Calculated properties

Formula & Space group & Case & Theory & Remark & Result & measured \\
\hline
θ-MnN & I4/mmm & +1.5% uniaxial strain along [110] & AM05 & - & calculated E$_g$ 0.00 eV & - \\
Li2AgPSeS3 & Cm & - & PBEsol & - & formation energy per atom -0.66 eV per atom & - \\
Sb$_2$Se$_3$ & #12 & - & HSE06+D3(BJ) & - & calculated E$_g$ 0.35 eV & Sb2Se3 (Pnma): band gap = 1.18 eV (298 K) \\
ZnLuNO & #51 & - & PBEsol & - & compression modulus 143 GPa & - \\
ScCuNiSn & #216 & - & PET-OMat-S (machine-learned potential) & without LO-TO splitting & highest phonon wavenumber at q = 0 (without LO–TO splitting) 232 1/cm & - \\
NaScS$_2$ & #164 & - & r2SCAN & - & directionally averaged hole effective mass (harmonic mean) 0.507 m_0 & - \\
SrZnAgSn2 & I-4m2 & on the lattice of SrMgAgSn2 & r2SCAN+D3(BJ) & - & density of states N(E) averaged over approximately E$_F$ ± 0.2 eV 0.218 states/eV per atom & - \\
ordered FrRb$_2$I$_{0.5}$Br$_{2.5}$ & #12 & - & r2SCAN & doubtful & directionally averaged hole effective mass (harmonic mean) 2.554 m_0 & - \\
W2RuNi & Pmm2 & -1% uniaxial strain along [001] & PET-OMat-S (machine-learned potential) & without LO-TO splitting & highest phonon wavenumber at q = 0 (without LO–TO splitting) 229 1/cm & - \\
ordered Mg$_{0.25}$Zn$_{1.75}$Si & #215 & - & BEEF-vdW & - & largest normal-mode wavenumber at the simulation cell's Brillouin-zone center 327.5 1/cm; E$_{mix}$ (ref. Mg$_2$Si and Zn$_2$Si, both Fm-3m) 1.145 meV per atom & - \\
TiIr$_6$Rh & #225 & - & PET-OMat-S (machine-learned potential) & without LO-TO splitting & highest phonon wavenumber at q = 0 (without LO–TO splitting) 208 1/cm & - \\
VBiO$_5$ & #15 & - & PET-OMat-S+D3(BJ) (machine-learned potential) & - & V/N 15.9 Å^3/atom & - \\
ordered Mg$_{0.5}$Cd$_{0.5}$GeP$_2$ & #82 & - & DD-r2SCANH & - & calculated E$_g$ 2.19 eV & - \\
Au3Cu2In & P-6m2 & - & PBEsol & - & G$_{VRH}$ 23.29 GPa; polycrystalline Young's modulus (Hill) 66.14 GPa; elastic tensor component C$_{11}$ 153.1 GPa; elastic tensor component C$_{12}$ 133.4 GPa; elastic tensor component C$_{13}$ 116.1 GPa; elastic tensor component C$_{33}$ 211.9 GPa & - \\
Zr6Ti4AgPd & I4/mmm & - & r2SCAN & - & V/N 19.9 Å^3/atom & - \\
Ti$_4$TaCo$_3$ & #123 & - & r2SCAN+rVV10 & - & V/N 13.9 Å^3/atom & - \\
MoW3 & Immm & +2% biaxial strain in the (010) plane, other dimensions held & r2SCAN & without LO-TO splitting & highest phonon wavenumber at q = 0 (without LO–TO splitting) 237 1/cm & - \\
ScAgSn & Amm2 & - & SOGGA & - & density of states N(E) averaged over approximately E$_F$ ± 0.4 eV 0.573 states/eV per atom & - \\
Pt$_3$SeS$_3$Te$_2$ & #156 & (0001)-plane biaxial strain: +2.4% & optB88-vdW & - & density of states N(E) averaged over approximately E$_F$ ± 0.2 eV 0.413 states/eV per atom & - \\
TaPd & P4/nmm & +1.5% biaxial strain in the (001) plane & PBEsol+DMFT & - & max. long-lived d moment (PM state) 0.018 Bohr magnetons; maximum instantaneous local moment of a d shell 0.821 Bohr magnetons; mass enhancement factor 1.008 & - \\
RhPtCuAl & Pmmm & - & r2SCAN & - & density 12.12 g/cm^3; average nearest-neighbour interatomic distance 2.574 Å; cell parameter a 3.033 Å; b lattice parameter 4.159 Å; c lattice constant 4.220 Å; average distance from the Rh site to its 12 nearest neighbors 2.712 Å & - \\
LiCa2NSe & P4/mmm & - & PET-MAD-S 1.6+D3(BJ) (machine-learned potential) & - & compression modulus 64 GPa & - \\
V3SnN & Pm-3m & - & PBEsol & - & frequency of the lowest Γ-point optical mode (negative values denote imaginary frequencies) 178.6 1/cm; electron-phonon coupling strength λ 0.833; mean free path of electrons at 300 K 1.728 nm & - \\
KScO$_2$ & #194 & - & LDA & - & ε$_s$ 15.2 & - \\
Cd5S3Se2 & I-4m2 & -1% uniaxial strain along [001] & r2SCAN & - & V/N 26.7 Å^3/atom & - \\
WTiSiGe$_3$ & #8 & - & r2SCAN & - & density 8.807 g/cm^3; average nearest-neighbour interatomic distance 2.663 Å; cell parameter a 8.895 Å; b lattice parameter 3.287 Å; c lattice constant 6.644 Å; angle between the a and c axes of the conventional cell 112.0 deg & - \\
MnNbAl & #194 & keeping the TiNbAl lattice & HSEsol & - & degree of spin polarisation around E$_F$ 11.31 %; largest atomic spin magnetic moment 3.937 Bohr magnetons & - \\
InGa2Al2As5 & Imm2 & - & AM05 & - & formation energy per atom -0.32 eV per atom & - \\
BaBO$_3$ & #1 & - & r2SCAN & - & calculated smallest valence-to-conduction band gap at the same k-point 4.583 eV & - \\
wurtzite AlAs & P63mc & at 2 GPa & HSE06 & - & V/N 22.3 Å^3/atom & AlAs (F-43m) at ambient pressure: volume = 22.67 Å³/atom (diffraction) \\
TiVMoPt & #216 & - & SG4 & - & elastic tensor component C$_{44}$ 93.67 GPa; intraband plasma frequency ω$_p$ (isotropic average) 3.805 eV; bulk resistivity × MFP, directional mean 10.03 10⁻¹⁶ Ω m²; VRH Poisson's ratio 0.318; polycrystalline P-wave velocity 5.665 km/s; transverse wave speed c$_T$ in a polycrystalline solid 2.929 km/s & - \\
SrLu$_2$S$_2$H$_4$ & #139 & - & SevenNet-0 (machine-learned potential) & - & formation energy per atom -1.16 eV per atom & - \\